r²SCAN gives the (010) face of BiHfSr2O6 [P21/c, No. 14] (film thickness 6.0 Å) a surface energy of 1.03 J/m2.

DFT-LDA predicts that Ir substituting for Co in Co3CuS8 [R-3] (1 in 6) has a density of states within about 0.4 eV of the Fermi level of 0.545 states/eV per atom, a net spin moment of the cell of 0.001 μB and a largest spin moment on one atom of 0.003 μB.

MS-B86bl gives the Nb_{Cr} defect in A15 IrCr3 (substitution level 1/24) a density of states within about 0.4 eV of the Fermi level of 1.324 states/eV per atom.

r²SCAN gives the (11-20) surface of Ir2Rh7 [P-31m] (7.0 Å film) a mean distance to the nearest neighbour of 2.603 Å, a distance between the film's outermost nuclei of 5.865 Å and a shortest distance between two atoms of 2.583 Å.

rVV10 gives Cu substituting for Pb in PbO [I4/m] (1 in 12) a calculated widest gap near the Fermi level of 0.706 eV and a calculated gap between filled and empty levels of 0.344 eV. In the lab, PbO (P4/nmm) shows a band gap of 1.94 eV (an indirect gap, at 300 K, by optical absorption, on a single crystal).

DFT-LDA gives the Si_{In} defect in Ge2BiInTe5 [P3m1, No. 156] (substitution level 1/4) a density of states within about 0.4 eV of the Fermi level of 0.272 states/eV per atom.

optB88-vdW predicts that Pd6LaTe2 [Cm, No. 8] has a density of states within about 0.4 eV of the Fermi level of 0.501 states/eV per atom.

HSE gives the Cl_{S} defect (next to 4 Zn) in Zn2MgS3 [P31m, No. 157] (substitution level 1/18) a calculated widest gap near the Fermi level of 3.167 eV, a net spin moment of the cell of 1 μB and a largest spin moment on one atom of 0.040 μB.